DFT results

[DFT (PBEsol)] Ca₃Pb (#221), -0.8% uniaxial deformation along [001]: average vF = 2.495 10⁵ m/s, strain energy per atom = 0.246 meV/atom, longitudinal stress in uniaxial tension (+) or compression (−) = -0.346 GPa
[DFT (r2SCAN)] InGaNAs (#160) (remark: doubtful): average vF = 3.612 10⁵ m/s
[DFT (PBEsol)] CoFe (#166): average vF = 2.896 10⁵ m/s, maximum site-projected spin moment = 2.446 μB, E − E(Pmm2) = 69.68 meV/atom; vs lab value: CoFe (CuZn type, Pm-3m): ordered moment 3 μB (for Fe, ordered state)
[DFT (PBEsol)] Ag: average vF = 14.11 10⁵ m/s
[DFT (r2SCAN)] PdPtAsI (#156) (remark: doubtful): average vF = 3.297 10⁵ m/s
[TPSS] Au (#229): average vF = 14.12 10⁵ m/s
[DFT (PBEsol)] CaTl2Sn (P4/mmm) (remark: doubtful): average vF = 6.993 10⁵ m/s
[r2SCAN+rVV10] CsCl-type PdCu: average vF = 4.113 10⁵ m/s, Hill-averaged shear modulus GH = 54.12 GPa, VRH Young's modulus = 147.7 GPa, elastic constant C11 = 210.3 GPa, elastic constant C12 = 168.1 GPa, elastic constant C44 = 99.55 GPa
[optB88-vdW] Sc2TeSe (R-3m), on the lattice of Bi2TeSe (remark: doubtful): average vF = 1.977 10⁵ m/s
[DFT (PBEsol)] TiSi (#194): average vF = 3.014 10⁵ m/s, Hill-averaged shear modulus GH = 37.99 GPa, VRH Young's modulus = 102.6 GPa, E − E(Pnma) = 439.7 meV/atom, isotropic Poisson ratio (VRH) = 0.351; vs lab value: TiSi (Pnma): Young's modulus 264 GPa (polycrystal, nanoindentation at 50 mN)
[DFT (r2SCAN)] TaNbIr₂ (#123) (remark: doubtful): average vF = 5.549 10⁵ m/s
[DFT (PBEsol)] CoCu₃ (#25) (remark: doubtful): average vF = 2.849 10⁵ m/s